Formula  Space group  Case  Functional  Result  experimental value
rock-salt ZnS  Fm-3m  -  GGA-PBE  G$_H$ 45.63 GPa; modulus of elasticity (Hill average) 116.7 GPa; elastic constant C$_{11}$ 137.5 GPa; elastic constant C$_{12}$ 63.42 GPa; elastic constant C$_{44}$ 52.47 GPa  ZnS (phase not stated): Young's modulus = 74.5 GPa (FLIR grade); ZnS (β, F-43m): shear modulus = 31.2 GPa
ScAlO$_3$  R3c  -  SevenNet-l3i5+D3(BJ) (machine-learned potential)  G$_H$ 98.87 GPa; modulus of elasticity (Hill average) 253.5 GPa; elastic constant C$_{11}$ 372.3 GPa; elastic constant C$_{12}$ 174.8 GPa; elastic constant C$_{13}$ 112.0 GPa; elastic constant C$_{33}$ 254.8 GPa  ScAlO3 (perovskite, Pnma): shear modulus = 140 GPa (isotropic aggregate)
Ni$_2$AuAg  P2/m  -  MACE-MPA-0 (machine-learned potential)  G$_H$ 49.63 GPa; modulus of elasticity (Hill average) 132.9 GPa; Poisson's ratio (Hill) 0.339; aggregate compressional wave velocity V$_P$ 4.122 km s⁻¹; transverse elastic wave velocity in the polycrystal 2.033 km s⁻¹; Debye temperature (elastic) 278.0 K  -
Ag2GaAlO4  P-3m1  -  SevenNet-l3i5 (machine-learned potential)  G$_H$ 48.34 GPa; modulus of elasticity (Hill average) 130.6 GPa; elastic constant C$_{11}$ 237.0 GPa; elastic constant C$_{12}$ 81.68 GPa; elastic constant C$_{13}$ 74.03 GPa; elastic constant C$_{33}$ 407.4 GPa  -
Co$_2$P  Fm$\bar{3}$m  -  PET-OMat-S (machine-learned potential)  G$_H$ 112.4 GPa; modulus of elasticity (Hill average) 288.0 GPa; elastic constant C$_{11}$ 438.0 GPa; elastic constant C$_{12}$ 110.4 GPa; elastic constant C$_{44}$ 86.95 GPa; Poisson's ratio (Hill) 0.281  -
Pt  -  -  EAM (force field)  G$_H$ 62.15 GPa; modulus of elasticity (Hill average) 173.6 GPa; elastic constant C$_{11}$ 341.9 GPa; elastic constant C$_{12}$ 250.1 GPa; elastic constant C$_{44}$ 76.11 GPa  shear modulus = 61 GPa (fcc), Young's modulus = 172 GPa (293 K), C11 = 346.7 GPa (single crystal, 300 K), C12 = 250.7 GPa (single crystal, 300 K), C44 = 76.5 GPa (single crystal, 300 K)
rock-salt GaAs  Fm$\bar{3}$m  -  GFN1-xTB (tight binding)  G$_H$ 20.76 GPa; modulus of elasticity (Hill average) 56.53 GPa; elastic constant C$_{11}$ 113.6 GPa; elastic constant C$_{12}$ 45.31 GPa; elastic constant C$_{44}$ 14.70 GPa; Poisson's ratio (Hill) 0.362  GaAs (F-43m): Poisson's ratio = 0.244 (isotropic average of measured elastic constants); GaAs (phase not stated): shear modulus = 46.6 GPa (isotropic average); GaAs (zincblende, F-43m): Young's modulus = 120.4 GPa (isotropic polycrystal average)
CoCu3Al4  P3m1  -  PET-OMat-S (machine-learned potential)  G$_H$ 38.09 GPa; modulus of elasticity (Hill average) 102.3 GPa; elastic constant C$_{11}$ 169.8 GPa; elastic constant C$_{12}$ 91.56 GPa; elastic constant C$_{13}$ 75.51 GPa; elastic constant C$_{33}$ 157.8 GPa  -
PtTi$_3$Si$_4$  Amm2  -  MACE-MPA-0 (machine-learned potential)  G$_H$ 49.10 GPa; modulus of elasticity (Hill average) 130.1 GPa; Poisson's ratio (Hill) 0.325; aggregate compressional wave velocity V$_P$ 5.364 km s⁻¹; transverse elastic wave velocity in the polycrystal 2.734 km s⁻¹; Debye temperature (elastic) 376.2 K  -
LaScAl$_2$O$_6$  P2$_1$/c  -  SevenNet-0+D3(BJ) (machine-learned potential)  G$_H$ 58.49 GPa; modulus of elasticity (Hill average) 151.2 GPa  -
MgMnTe$_2$  P$\bar{4}$m2  -  PET-OMat-S (machine-learned potential)  G$_H$ 11.27 GPa; modulus of elasticity (Hill average) 30.69 GPa; Poisson's ratio (Hill) 0.361; aggregate compressional wave velocity V$_P$ 3.524 km s⁻¹; transverse elastic wave velocity in the polycrystal 1.642 km s⁻¹; Debye temperature (elastic) 171.3 K  -
AlN  F-43m  on the lattice of GaN  r²SCAN  G$_H$ 124.6 GPa; modulus of elasticity (Hill average) 290.5 GPa; elastic constant C$_{11}$ 247.0 GPa; elastic constant C$_{12}$ 93.54 GPa; elastic constant C$_{44}$ 172.5 GPa  unstrained AlN (P63mc): shear modulus = 131 GPa (ceramic, average over several tests, plate impact tests), Young's modulus = 330 GPa (substrate ceramic)